Simulation summary

* Sn2AsI (Pmc21), -1.6% uniaxial strain along [001]: DFT-LDA mean density of states in a window of roughly ±0.2 eV centred on E$_{F}$ 0.226 states/eV per atom
* VMoO5 (Amm2): GGA-PBE mean density of states in a window of roughly ±0.2 eV centred on E$_{F}$ 0.357 states/eV per atom, spin polarisation in the vicinity of the Fermi level 59.21 %, max. atomic spin moment m$_{s}$ 0.392 Bohr magnetons; vs observed: VMoO5 (P4/n): ordered moment 0.41 μB (for V, 2 K, neutron powder diffraction)
* MnTa$_{2}$Fe (P4/mmm, no. 123): DFT-LDA mean density of states in a window of roughly ±0.2 eV centred on E$_{F}$ 0.720 states/eV per atom, mean magnitude of the group velocity on the Fermi surface 3.337 10⁵ m/s, spin polarisation in the vicinity of the Fermi level 44.29 %, max. atomic spin moment m$_{s}$ 0.699 Bohr magnetons
* MoReSe$_{4}$, freestanding sheet, constrained to the MoReS$_{4}$ lattice: r²SCAN mean density of states in a window of roughly ±0.2 eV centred on E$_{F}$ 0.368 states/eV per atom
* ZnSnN$_{2}$ (P$\bar{6}$m2, no. 187): PBEsol+D3(BJ) mean density of states in a window of roughly ±0.2 eV centred on E$_{F}$ 0.240 states/eV per atom
* Pd3Ni3Cd2N2 (P4mm): GGA-PBEsol mean density of states in a window of roughly ±0.2 eV centred on E$_{F}$ 0.616 states/eV per atom
* La$_{2}$TiFeO$_{6}$ (P4/mmm, no. 123), constrained to the La$_{2}$TiScO$_{6}$ lattice: DFT-LDA mean density of states in a window of roughly ±0.2 eV centred on E$_{F}$ 0.418 states/eV per atom, spin polarisation in the vicinity of the Fermi level -51.78 %, max. atomic spin moment m$_{s}$ 1.942 Bohr magnetons
* Ni6SbTe2 (I4mm): GGA-PBEsol mean density of states in a window of roughly ±0.2 eV centred on E$_{F}$ 0.705 states/eV per atom
* TiTaC2 (P4/mmm), on the lattice of ZrTaC2: GGA-PBE mean density of states in a window of roughly ±0.2 eV centred on E$_{F}$ 0.342 states/eV per atom, mean magnitude of the group velocity on the Fermi surface 6.237 10⁵ m/s
* TaTiB2 (R-3m): GGA-PBE mean density of states in a window of roughly ±0.2 eV centred on E$_{F}$ 0.370 states/eV per atom, mean magnitude of the group velocity on the Fermi surface 6.512 10⁵ m/s
* FeB-type TiB: AM05 mean density of states in a window of roughly ±0.2 eV centred on E$_{F}$ 0.497 states/eV per atom
* TaNb$_{2}$C$_{3}$ (Immm, no. 71), constrained to the TaNb$_{2}$N$_{3}$ lattice: GGA-PBEsol mean density of states in a window of roughly ±0.2 eV centred on E$_{F}$ 0.311 states/eV per atom
* Sr$_{2}$NbTiO$_{6}$ (P4/mmm, no. 123): GGA-PBEsol mean density of states in a window of roughly ±0.2 eV centred on E$_{F}$ 0.197 states/eV per atom
* B1 AlP: RPBE mean density of states in a window of roughly ±0.2 eV centred on E$_{F}$ 0.343 states/eV per atom, mean magnitude of the group velocity on the Fermi surface 6.300 10⁵ m/s, shear modulus (VRH average) 51.23 GPa, Young's modulus (Voigt–Reuss–Hill average) 131.0 GPa, c$_{11}$ 185.4 GPa, c$_{12}$ 55.40 GPa
* CaSnPb$_{2}$ (P4/mmm, no. 123): LAK mean density of states in a window of roughly ±0.2 eV centred on E$_{F}$ 0.323 states/eV per atom
* HfPtS2Se2 (P2/m), on the lattice of TiPtS2Se2: PBE+D3(BJ) (remark: doubtful) mean density of states in a window of roughly ±0.2 eV centred on E$_{F}$ 0.077 states/eV per atom
* Mg2FeB6 (C2/m): r²SCAN mean density of states in a window of roughly ±0.2 eV centred on E$_{F}$ 0.277 states/eV per atom, spin polarisation in the vicinity of the Fermi level -11.06 %, max. atomic spin moment m$_{s}$ 2.792 Bohr magnetons
* GeMoSi (P$\bar{6}$2m, no. 189), 3 GPa: GGA-PBEsol mean density of states in a window of roughly ±0.2 eV centred on E$_{F}$ 0.635 states/eV per atom
* TaPtS4 (C2/m), at 4 GPa: DFT-LDA mean density of states in a window of roughly ±0.2 eV centred on E$_{F}$ 0.553 states/eV per atom
* Au$_{3}$Bi (Fm$\bar{3}$m, no. 225): GGA-PBEsol (remark: doubtful) mean density of states in a window of roughly ±0.2 eV centred on E$_{F}$ 0.417 states/eV per atom
* ZrHfN2 (P4/mmm), on the lattice of ZrTiN2: WC mean density of states in a window of roughly ±0.2 eV centred on E$_{F}$ 0.290 states/eV per atom, mean magnitude of the group velocity on the Fermi surface 10.57 10⁵ m/s
* Ba2TiTaO6 (P4/mmm), +2.4% uniaxial strain along [001], other dimensions held: r²SCAN mean density of states in a window of roughly ±0.2 eV centred on E$_{F}$ 0.254 states/eV per atom, ΔE vs. the undeformed cell 6.204 meV/atom, uniaxial stress (tension positive) 6.340 GPa
* Cd$_{5}$Se$_{2}$Te$_{3}$ (R$\bar{3}$m, no. 166): GGA-PBE mean density of states in a window of roughly ±0.2 eV centred on E$_{F}$ 0.298 states/eV per atom
* PtPdNi$_{2}$Si$_{4}$ (Pm, no. 6), +0.8% isotropic strain within the (010) plane: GGA-PBE mean density of states in a window of roughly ±0.2 eV centred on E$_{F}$ 0.269 states/eV per atom
* hexagonal VB$_{2}$: r²SCAN mean density of states in a window of roughly ±0.2 eV centred on E$_{F}$ 0.380 states/eV per atom, mean magnitude of the group velocity on the Fermi surface 5.102 10⁵ m/s
* LaPdCu$_{4}$ (R3m, no. 160): GGA-PBE mean density of states in a window of roughly ±0.2 eV centred on E$_{F}$ 0.509 states/eV per atom
* VCrB7C (Pm), +1.5% biaxial strain in the (001) plane: AM05 mean density of states in a window of roughly ±0.2 eV centred on E$_{F}$ 0.129 states/eV per atom, ΔE vs. the undeformed cell 6.450 meV/atom, avg. in-plane stress (+ = tension) 9.361 GPa
* TaSSe (P$\bar{6}$m2, no. 187), constrained to the ReSSe lattice: r2SCAN+rVV10 mean density of states in a window of roughly ±0.2 eV centred on E$_{F}$ 0.912 states/eV per atom
* SnSi$_{3}$CGe$_{3}$ (Cm, no. 8), +0.75% isotropic strain within the (010) plane: GFN1-xTB (tight binding) mean density of states in a window of roughly ±0.2 eV centred on E$_{F}$ 0.129 states/eV per atom, ΔE vs. the undeformed cell 1.118 meV/atom, avg. in-plane stress (+ = tension) 1.136 GPa
* RhPt$_{2}$ (P$\bar{3}$m1, no. 164), +2.25% isotropic strain within the (0001) plane: r²SCAN mean density of states in a window of roughly ±0.2 eV centred on E$_{F}$ 1.776 states/eV per atom, mean magnitude of the group velocity on the Fermi surface 3.663 10⁵ m/s
* CuCoAl2 (P4/mmm): r²SCAN mean density of states in a window of roughly ±0.2 eV centred on E$_{F}$ 0.278 states/eV per atom, mean magnitude of the group velocity on the Fermi surface 7.570 10⁵ m/s, spin polarisation in the vicinity of the Fermi level -0.72 %, max. atomic spin moment m$_{s}$ 0.795 Bohr magnetons
* PtFeCo (I4mm, no. 107): vdW-DF mean density of states in a window of roughly ±0.2 eV centred on E$_{F}$ 0.867 states/eV per atom, mean magnitude of the group velocity on the Fermi surface 3.371 10⁵ m/s, spin polarisation in the vicinity of the Fermi level -58.67 %, max. atomic spin moment m$_{s}$ 2.821 Bohr magnetons